DFT results

monoclinic Al<sub>6</sub>As<sub>6</sub>GaSb (Cm) by LMBJ => calculated largest spacing between adjacent energy levels near the Fermi level 1.658 eV, calculated energy gap between occupied and unoccupied states 1.658 eV
rhombohedral O<sub>12</sub>UY<sub>6</sub> (R-3) by SCAN0 => calculated largest spacing between adjacent energy levels near the Fermi level 4.798 eV, calculated energy gap between occupied and unoccupied states 4.798 eV
ZnV2O6 (Amm2), neutral Zn interstitial, 36-atom cell by HSE06 hybrid DFT (remark: doubtful) => calculated largest spacing between adjacent energy levels near the Fermi level 1.266 eV, net spin magnetic moment per cell 2 μB; vs lab value: undoped ZnV2O6 (C2/m): band gap = 2.09 eV (powder, diffuse reflectance)
monoclinic Cd<sub>2</sub>MgSeTe<sub>2</sub> (Cm) by HSE12 => calculated largest spacing between adjacent energy levels near the Fermi level 2.140 eV, calculated energy gap between occupied and unoccupied states 2.140 eV
6H-Ba<sub>4</sub>O<sub>9</sub>Ta<sub>2</sub> (P6<sub>3</sub>/m) by HISS => calculated largest spacing between adjacent energy levels near the Fermi level 6.379 eV, calculated energy gap between occupied and unoccupied states 6.379 eV
monoclinic ordered Cd<sub>0.5</sub>Hg<sub>0.5</sub>S<sub>0.75</sub>Te<sub>0.25</sub> (Pm) by HSE06 hybrid DFT => calculated largest spacing between adjacent energy levels near the Fermi level 0.430 eV, calculated energy gap between occupied and unoccupied states 0.430 eV
monoclinic ordered Cd<sub>0.6</sub>Hg<sub>0.4</sub>Se<sub>0.4</sub>Te<sub>0.6</sub> (Cm), cadmium-site vanadium (next to 4 Te), on 1 of 9 sublattice sites by HSE06 hybrid DFT (remark: doubtful) => calculated largest spacing between adjacent energy levels near the Fermi level 0.308 eV
triclinic BaCoO<sub>7</sub>P<sub>2</sub> (P-1), phosphorus-site antimony (Sb<sub>P</sub>) (site 2 of 2), on 1 of 8 sublattice sites by HSE06 hybrid DFT => calculated largest spacing between adjacent energy levels near the Fermi level 4.343 eV, net spin magnetic moment per cell 12 μB, largest local spin magnetic moment μ<sub>spin</sub> 2.693 μB
MgCu2P2O8 (C2) by HSE06 hybrid DFT (remark: doubtful) => calculated largest spacing between adjacent energy levels near the Fermi level 3.599 eV
monoclinic MgPb<sub>3</sub>S<sub>4</sub> (C2/m), sulfur-site phosphorus (P<sub>S</sub>) (site 4 of 5), on 1 of 24 sublattice sites by HSE06 hybrid DFT => calculated largest spacing between adjacent energy levels near the Fermi level 0.375 eV, calculated energy gap between occupied and unoccupied states 0.000 eV
stannite CCdTS, tin-site arsenic (As<sub>Sn</sub>), on 1 of 4 sublattice sites by HSE06 hybrid DFT (remark: doubtful: a missing or small moment may come from starting with too little spin, or none) => calculated largest spacing between adjacent energy levels near the Fermi level 0.536 eV, calculated energy gap between occupied and unoccupied states 0.000 eV; vs lab value: undoped Cu2CdSnS4 (I-42m): band gap = 1.38 eV
CaHI, sheet by GLLB-SC => calculated largest spacing between adjacent energy levels near the Fermi level 6.444 eV, calculated energy gap between occupied and unoccupied states 6.444 eV
zinc orthosilicate-V, silicon-site gold (Au<sub>Si</sub>), on 1 of 4 sublattice sites by SCAN+rVV10 => calculated largest spacing between adjacent energy levels near the Fermi level 1.582 eV, calculated energy gap between occupied and unoccupied states 0.233 eV; vs lab value: undoped Zn2SiO4 (willemite, R-3): band gap = 5.4 eV
palmierite-type Ba3Nb2O8 (R-3m), Si substituting for O (2-fold site), 1 in 32 by r2SCAN meta-GGA (remark: doubtful) => calculated largest spacing between adjacent energy levels near the Fermi level 1.605 eV
orthorhombic zinc diphosphide (Pna2<sub>1</sub>), phosphorus-site arsenic (As<sub>P</sub>) (site 1 of 2), on 1 of 16 sublattice sites by DFT (PBEsol) => calculated largest spacing between adjacent energy levels near the Fermi level 1.248 eV, calculated energy gap between occupied and unoccupied states 1.248 eV; vs lab value: undoped ZnP2 (black modification (type 2)): band gap = 1.6 eV (single crystal, 2 K, from C exciton series, E parallel to c)
orthorhombic ordered InP<sub>0.75</sub>As<sub>0.25</sub> (Pmm2) by optPBE-vdW => calculated largest spacing between adjacent energy levels near the Fermi level 0.252 eV, calculated energy gap between occupied and unoccupied states 0.252 eV
tetragonal silver aluminium telluride (I-42d), aluminum-site iron (Fe<sub>Al</sub>), 10% Fe doping by HSE06 hybrid DFT => calculated largest spacing between adjacent energy levels near the Fermi level 1.108 eV, calculated energy gap between occupied and unoccupied states 1.108 eV, net spin magnetic moment per cell 5 μB, largest local spin magnetic moment μ<sub>spin</sub> 3.842 μB; vs lab value: undoped AgAlTe2 (I-42d): band gap = 2.35 eV
cubic zinc(II) oxide (F-43m) by DD-r2SCANH => calculated largest spacing between adjacent energy levels near the Fermi level 3.137 eV, calculated energy gap between occupied and unoccupied states 3.137 eV; vs lab value: band gap = 3.27 eV (zinc blende)
rhombohedral ordered Cs<sub>2</sub>K<sub>0.5</sub>Li<sub>0.5</sub>FeF<sub>6</sub> (R-3m) by HSE06 hybrid DFT => calculated largest spacing between adjacent energy levels near the Fermi level 5.280 eV, calculated energy gap between occupied and unoccupied states 5.280 eV, largest local spin magnetic moment μ<sub>spin</sub> 4.238 μB
monoclinic Bi<sub>2</sub>O<sub>2</sub>S<sub>3</sub>Sr<sub>2</sub> (C2/m), oxygen-site phosphorus (P<sub>O</sub>), on 1 of 6 sublattice sites by HSE06 hybrid DFT => calculated largest spacing between adjacent energy levels near the Fermi level 1.283 eV, calculated energy gap between occupied and unoccupied states 1.283 eV, net spin magnetic moment per cell 1 μB, largest local spin magnetic moment μ<sub>spin</sub> 0.517 μB
monoclinic ordered In<sub>0.25</sub>Al<sub>0.75</sub>N (P2<sub>1</sub>), neutral indium antisite on the aluminum site (In<sub>Al</sub>) (site 1 of 3), supercell of 32 atoms by DFT (PBEsol) => calculated largest spacing between adjacent energy levels near the Fermi level 2.377 eV, calculated energy gap between occupied and unoccupied states 2.377 eV
Cs2RbScAt6 (Fm-3m) by TASK => calculated largest spacing between adjacent energy levels near the Fermi level 3.000 eV, calculated energy gap between occupied and unoccupied states 3.000 eV
BaGa2Se4 (Cccm), S substituting for Se (site 1 of 2), 1 in 16 by HSE06 hybrid DFT => calculated largest spacing between adjacent energy levels near the Fermi level 2.904 eV, calculated energy gap between occupied and unoccupied states 2.904 eV
beta-trisilicon tetranitride, silicon-site manganese (Mn<sub>Si</sub>), on 1 of 18 sublattice sites by HSE06 hybrid DFT => calculated largest spacing between adjacent energy levels near the Fermi level 1.722 eV, calculated energy gap between occupied and unoccupied states 1.722 eV, net spin magnetic moment per cell 3 μB, largest local spin magnetic moment μ<sub>spin</sub> 2.540 μB; vs lab value: undoped Si3N4 (amorphous): band gap = 5.0 eV (298 K)
rhombohedral Cd<sub>2</sub>MgTe<sub>7</sub>Zn<sub>4</sub> (R3m), neutral interstitial oxygen atom (O<sub>i</sub>), supercell of 42 atoms by HSE06 hybrid DFT => calculated largest spacing between adjacent energy levels near the Fermi level 1.809 eV, calculated energy gap between occupied and unoccupied states 1.809 eV
SrCuTeF (P4/nmm), Y substituting for Sr, 12.5% Y by HSE06 hybrid DFT => calculated largest spacing between adjacent energy levels near the Fermi level 2.223 eV, calculated energy gap between occupied and unoccupied states 0.000 eV
tetragonal Ge<sub>2</sub>MnOS<sub>6</sub>Sr<sub>2</sub> (P-42<sub>1</sub>m) by rMS-RPBEl (remark: not the ground state) => calculated largest spacing between adjacent energy levels near the Fermi level 1.857 eV, calculated energy gap between occupied and unoccupied states 1.857 eV; vs lab value: band gap = 3.2 eV (powder, diffuse reflectance)
triclinic cadmium(II) sulfide (P1) by BLYP => calculated largest spacing between adjacent energy levels near the Fermi level 1.154 eV, calculated energy gap between occupied and unoccupied states 1.154 eV; vs lab value: CdS (hexagonal, P63mc): band gap = 2.42 eV
monoclinic Al<sub>2</sub>B<sub>3</sub>N<sub>6</sub>Sc (Cm), aluminum-site tin (Sn<sub>Al</sub>) (site 2 of 2), on 1 of 6 sublattice sites by GAM => calculated largest spacing between adjacent energy levels near the Fermi level 2.146 eV, calculated energy gap between occupied and unoccupied states 0.417 eV
monoclinic ordered ZnS<sub>0.6</sub>Te<sub>0.4</sub> (Cm), neutral missing tellurium atom (v<sub>Te</sub>) (site 2 of 2), supercell of 30 atoms by GAM => calculated largest spacing between adjacent energy levels near the Fermi level 0.999 eV, calculated energy gap between occupied and unoccupied states 0.999 eV
monoclinic indium orthoniobate (P2/c), indium-site tellurium (Te<sub>In</sub>), on 1 of 4 sublattice sites by B3PW91 => calculated largest spacing between adjacent energy levels near the Fermi level 2.556 eV, calculated energy gap between occupied and unoccupied states 0.000 eV, net spin magnetic moment per cell 1 μB, largest local spin magnetic moment μ<sub>spin</sub> 0.279 μB
orthorhombic Ba<sub>2</sub>CdTe<sub>3</sub> (Pnma), neutral missing tellurium atom (v<sub>Te</sub>) (site 3 of 3), supercell of 48 atoms by r2SCAN+D3(BJ)-ATM => calculated largest spacing between adjacent energy levels near the Fermi level 1.489 eV, calculated energy gap between occupied and unoccupied states 1.489 eV